ScAl3C3 (P63/mmc, hexagonal) by LAK -> computed lowest direct band-gap energy E_dir 1.889 eV
wurtzite gallium(III) phosphide, +2.4% uniaxial strain along [11-20] by PBE0@PBE -> computed VBM–CBM gap 2.47 eV; vs observed: GaP (wurtzite, P63mc): band gap 2.13 eV (nanostructure, 4 K)
molybdenum phosphide (MoP) (P-6m2, hexagonal), -2% biaxial strain in the (10-10) plane by SevenNet-l3i5 (machine-learned potential) -> cell volume per atom 14.4 A^3/atom; vs observed: unstrained MoP (P-6m2): volume 14.35 Å³/atom (diffraction)
Pb2Ge (Fm-3m, cubic) by PET-MAD-S 1.6 (machine-learned potential) -> lowest zone-center optical phonon frequency (negative if imaginary) 59.56 cm⁻¹
In2CdF4 (I4/mmm, tetragonal) by GGA-PBEsol -> computed lowest direct band-gap energy E_dir 2.559 eV
NaMgHBr2 (P2/m) by SevenNet-0+D3(BJ) (machine-learned potential) -> lowest zone-center optical phonon frequency (negative if imaginary) 59.91 cm⁻¹
Ba2TiPbO6 (Amm2, orthorhombic) by r²SCAN -> enthalpy of formation -2.65 eV atom⁻¹
InAl2Sb3 (P3m1, trigonal) by GGA-PBEsol -> ΘD (elastic) 246.3 K
Hf3SiO8 (C2/m, monoclinic), +1% biaxial strain in the (010) plane by GGA-PBE -> electron band mass 0.67 mₑ
wurtzite aluminum arsenide by DFT-LDA -> cell volume per atom 22.4 A^3/atom; vs observed: AlAs (F-43m): volume 22.67 Å³/atom (diffraction)
RuPt2 (P-3m1, trigonal) by DFT-LDA -> DOS near EF (about ±0.2 eV) 1.323 states/eV per atom, Fermi-surface average of vF 4.090 10⁵ m/s
ordered W0.5Mo0.5Se2 (Pmma, orthorhombic), +1% biaxial strain in the (001) plane, other dimensions held by HSE06@PBE -> computed lowest direct band-gap energy E_dir 1.566 eV; vs observed: unstrained W0.5Mo0.5Se2 (alloy, P63/mmc): smallest direct gap 1.56 eV (optical absorption at room temperature)
HfOTe (P3m1, trigonal) by LAK -> DOS near EF (about ±0.2 eV) 0.147 states/eV per atom
GaAlO3 (R3m, rhombohedral) by MACE-MPA-0+D3(BJ) (machine-learned potential) -> cell volume per atom 9.8 A^3/atom
AuAg (P63/mmc, hexagonal) by GGA-PBEsol -> DOS near EF (about ±0.2 eV) 0.288 states/eV per atom, Fermi-surface average of vF 8.051 10⁵ m/s
NbW (Cmme, orthorhombic) by optB88-vdW -> computed VBM–CBM gap 0.00 eV
barium disilicide (BaSi2) (P6/mmm, hexagonal) by PET-OMat-S (machine-learned potential) -> cell volume per atom 25.4 A^3/atom; vs observed: volume 26.87 Å³/atom (diffraction)
YLuO3 (P3m1) by HSE06@PBE -> computed VBM–CBM gap 5.80 eV
rhenium (Re) (P63/mmc, hexagonal), +3% uniaxial strain along [0001], other dimensions held by PET-MAD-S 1.6 (machine-learned potential) (remark: without LO-TO splitting) -> highest phonon wavenumber at q = 0 (without LO–TO splitting) 142 cm⁻¹
hcp Co (P63/mmc) by GGA-PBEsol -> DOS near EF (about ±0.2 eV) 0.826 states/eV per atom, Fermi-surface average of vF 3.585 10⁵ m/s, spin polarisation near the Fermi level -63.20 %, largest single-site spin moment (m_max) 1.675 μ_B, ΔE vs. BCC -117.0 meV per atom; vs observed: ordered moment 1.71 μB (powder, for Co)
KLaHf2O6 (P4/mmm) by GGA-PBE -> computed VBM–CBM gap 3.39 eV
Ta2W2Se5Te3 (P3m1) by PBE+D3(BJ) (remark: doubtful: the average over energy may be far from the value at the Fermi level itself, and can even change the other way) -> DOS near EF (about ±0.4 eV) 0.439 states/eV per atom
Sr3ZrTi2O9 (P4/mmm) by GGA-PBE -> cell volume per atom 13.0 A^3/atom
rutile stannic oxide, +1.5% uniaxial strain along [001] by GGA-PBEsol (remark: without LO-TO splitting) -> highest phonon wavenumber at q = 0 (without LO–TO splitting) 730 cm⁻¹; vs observed: unstrained SnO2 (rutile, P42/mnm): highest zone-centre phonon 776 cm⁻¹ (B2g Raman)